Computed values

| Compound | Space group | System | Functional | Remark | Result | lab value |
|---|---|---|---|---|---|---|
| Sn₂Co₃Zr₂ | P4̄m2, No. 115 | - | r2SCAN | - | density 8.32 g/cm^3; energy above the lowest-energy combination of other phases 23 meV atom⁻¹; cohesion energy 4.98 eV per atom; DOS at the Fermi level 0.47 per eV per atom | - |
| BiZn₂O₆H₃ | P2₁/m, No. 11 | - | r2SCAN+rVV10 | - | shear elastic modulus 31 GPa; Young's modulus E 83 GPa | - |
| CrBi₃₀GdSe₄₀S₈ | P1, No. 1 | - | r2SCAN+rVV10 | - | volume per atom 30 Å³/atom | - |
| In₂Ca₈O₁₁ | C2/m, No. 12 | - | r2SCAN | - | formation enthalpy -2.9 eV per atom | - |
| Pd₂NiTe₂ | Ibam, No. 72 | (010)-oriented surface, spin-unpolarized | r2SCAN | - | E_surf 0.2 J/m2 | - |
| La₂S₃ | Pnma, No. 62 | - | r2SCAN | - | volume per atom 25 Å³/atom | volume = 25.78 Å³/atom (diffraction) |
| Si₃P₂S₃ | Fm3̄m, No. 225 | - | r2SCAN | - | formation enthalpy -0.5 eV per atom | - |
| Nb₆Si₂O₁₁ | C2/m, No. 12 | - | r2SCAN | - | shear elastic modulus 86 GPa; Young's modulus E 219 GPa | - |
| Ga₃Li₃N₄ | R3m, No. 160 | - | r2SCAN | - | total magnetic moment per atom 0.0 μB/atom | - |
| Th₃SrN₄ | R3̄m, No. 166 | (011̄5)-oriented surface | r2SCAN | - | E_surf 1.1 J/m2 | - |
| TaMnMg₄N₆ | C2/m, No. 12 | - | r2SCAN | - | density 5.80 g/cm^3; energy above the lowest-energy combination of other phases 85 meV atom⁻¹; cohesion energy 4.89 eV per atom; DOS at the Fermi level 0.18 per eV per atom | - |
| MoNiPd | Pmmn | (111) surface, no spin | r2SCAN | - | E_surf 2.3 J/m2 | - |
| GaIn₂N₃ | Pna2₁, No. 33 | - | r2SCAN | - | formation enthalpy -0.3 eV per atom | - |
| PbZnSrAs₂ | R3̄m, No. 166 | - | rev-vdW-DF2 | - | density 6.42 g/cm^3; energy above the lowest-energy combination of other phases 1 meV atom⁻¹ | - |
| HfGe₂O₆ | C2/c, No. 15 | - | r2SCAN+rVV10 | - | density 5.58 g/cm^3; energy above the lowest-energy combination of other phases 117 meV atom⁻¹; cohesion energy 5.98 eV per atom | - |
| D019 Ga₃Pu | - | - | r2SCAN | - | total magnetic moment per atom 0.0 μB/atom | - |
| MoB₄ | R3̄m, No. 166 | - | r2SCAN+rVV10 | - | area-averaged γ of the equilibrium crystal shape (ECS) 2.87 J/m2; area fraction of the dominant facet family in the Wulff shape 45 %; equilibrium crystal shape (ECS) flatness 1; Wulff shape elongation 1.14; particle sphericity from the Wulff construction 0.92; energy of formation of a 5 nm nanocrystal -0.035 eV per atom | - |
| PdCa₄Se₃ | R3̄m, No. 166 | - | r2SCAN+rVV10 | - | density 4.09 g/cm^3; energy above the lowest-energy combination of other phases 88 meV atom⁻¹; cohesion energy 4.50 eV per atom | - |
| ZnNiP | P4/nmm, No. 129 | - | r2SCAN | - | density 6.60 g/cm^3; energy above the lowest-energy combination of other phases 41 meV atom⁻¹; cohesion energy 3.51 eV per atom; DOS at the Fermi level 0.39 per eV per atom | - |
| TaSi₄N₇ | P6₃mc, No. 186 | - | r2SCAN | - | shear elastic modulus 135 GPa; Young's modulus E 341 GPa | - |
| W₂Ti₃N₆ | Cmmm, No. 65 | - | r2SCAN | - | total magnetic moment per atom 0.0 μB/atom | - |
| IrNiLaAs₂ | P4/nmm, No. 129 | (112)-oriented surface | BEEF-vdW, on RPBE's structures | - | E_ads(O) from BEEF-vdW -0.01 eV; E_ads of CO (BEEF-vdW) -1.43 eV; oxygen adsorption energy minus CO adsorption energy calculated with the BEEF-vdW functional 1.42 eV | - |
| TiAs₂O₇ | C2/c, No. 15 | - | r2SCAN | - | volume per atom 13 Å³/atom | volume = 12.46 Å³/atom (298 K, diffraction) |
| V₂O₅ | P4/nmm, No. 129 | - | r2SCAN+U+rVV10 | - | E_exfol 23.0 meV/Å² | - |
| InBa₂As₂F | P4₂/mcm, No. 132 | elements: metals | r2SCAN+rVV10 | another defect is cheaper | formation energy of the most stable exchange antisite pair 3.33 eV | - |
| Zn₄Cu₂La₂Ca | Cmmm, No. 65 | - | PBEsol | - | shear elastic modulus 22 GPa; Young's modulus E 59 GPa | - |
| PbNi₂Ho₂ | Cmmm, No. 65 | - | r2SCAN | 4f moments left out | total magnetic moment per atom 0.0 μB/atom | - |
| Sn₄O₁₃N₂ | P2₁, No. 4 | - | rev-vdW-DF2 | - | formation enthalpy -1.1 eV per atom | - |
| Zr₁₀Hf₅YO₂₉Cl | P1, No. 1 | - | r2SCAN | - | calculated E_g 1.1 eV | - |
| Ga₃RbTe₄ | P2/m, No. 10 | (100)-oriented surface | r2SCAN+rVV10 | - | E_ads of H₂O (this calculation's functional) -0.72 eV | - |
| Mo₂Tl₃CsO₈ | P3̄m1, No. 164 | - | r2SCAN+rVV10 | - | interband spacing to the next-higher band at the electron band edge 0.33 eV; minimum splitting between the top two valence bands near the VBM 0.69 eV; hole effective mass in the lightest direction 2.82 m₀; m_h* along the heaviest direction 3.68 m₀; energy separation between the VBM and the opposite-spin valence band edge 0.00 eV; VB1–VB2 splitting at the VBM 1.12 eV | - |
| InReFe₂ | Cmcm, No. 63 | - | r2SCAN | the magnetic order is undecided | total magnetic moment per atom 1.4 μB/atom | - |